crystal  symmetry  case  measured  theory  remark  result
VSnTe4  P2/m  -  -  rVV10  -  smallest first-neighbour distance of vanadium 2.723 Å; d_max from V to its first coordination shell 2.762 Å
AlAsIn₂P₂  P3m1  -  -  GGA-PBEsol  -  elastic stiffness coefficient c33 130.3 GPa; elastic stiffness coefficient c44 28.65 GPa; isotropic Poisson ratio (VRH) 0.290; calculated Vickers hardness (empirical relation) 5.019 GPa; longitudinal sound velocity vl (polycrystalline) 5.029 km s⁻¹; S-wave velocity of the polycrystalline material 2.736 km s⁻¹
Al₄Ba  I4/mmm  at 4 GPa  -  SCAN  -  cell volume per atom 22.0 A^3/atom
ordered Hg₀.₅Zn₀.₅Te  P4̄m2  -1.5% uniaxial strain along [110]  -  GGA-PBEsol  -  cell parameter a 4.421 Å; c-axis lattice parameter 6.346 Å; ρ 6.979 g/cm³; average nearest-neighbor distance 2.684 Å; smallest first-neighbour distance of zinc 2.644 Å; d_max from Zn to its first coordination shell 2.644 Å
ordered Hf₀.₅Zr₀.₅SiO₄  I4̄m2  -  -  r2SCAN meta-GGA  -  cell volume per atom 10.9 A^3/atom
CHf₂N  Pmmn  -1.6% biaxial strain in the (100) plane  -  optB88-vdW  -  density of electronic states g(E) within roughly 0.2 eV on either side of the Fermi level 0.190 states/eV per atom; strain energy Es 11.60 meV/atom; direction-averaged in-plane stress σip (positive for tension) -9.843 GPa
Lu2ZrN2S2  P-6m2  on the lattice of Y2ZrN2S2  -  PBE0@PBE  -  calculated bandgap energy 2.68 eV
AuInV4Se8  F-43m  -  -  MACE-MPA-0 (machine-learned potential)  -  bulk modulus 66 GPa
ordered In₀.₅Ga₀.₅P₀.₅Sb₀.₅  R3m  -  -  PBE0  -  calculated bandgap energy 1.36 eV
ScAlO3  C2/m  -  -  RPBE  -  electron band mass 1.43 m0
ordered Cd₀.₅Zn₀.₅Te  P3m1  at 1.5 GPa  -  Stillinger-Weber (force field)  -  cell volume per atom 30.1 A^3/atom
ordered Si₀.₁₂₅Ge₀.₈₇₅  P4̄3m  -  -  MACE-MPA-0 (machine-learned potential)  without LO-TO splitting  highest phonon wavenumber at q = 0 (without LO–TO splitting) 341 1/cm
tetrataenite (FeNi)  -  +1% biaxial strain in the (001) plane  -  GGA-PBE  without LO-TO splitting  highest phonon wavenumber at q = 0 (without LO–TO splitting) 288 1/cm
Rh2O3(II)-type indium sesquioxide  -  -  In2O3 (R-3c): volume 12.61 Å³/atom (diffraction)  SevenNet-0 (machine-learned potential)  -  cell volume per atom 12.9 A^3/atom
AlO₆Sc₃  Cm  -  -  GGA-PBEsol  -  calculated Eg^dir 3.779 eV
C₅Si₃Ti₂  P3m1  at 8 GPa  -  PBE0  -  calculated Eg^dir 2.626 eV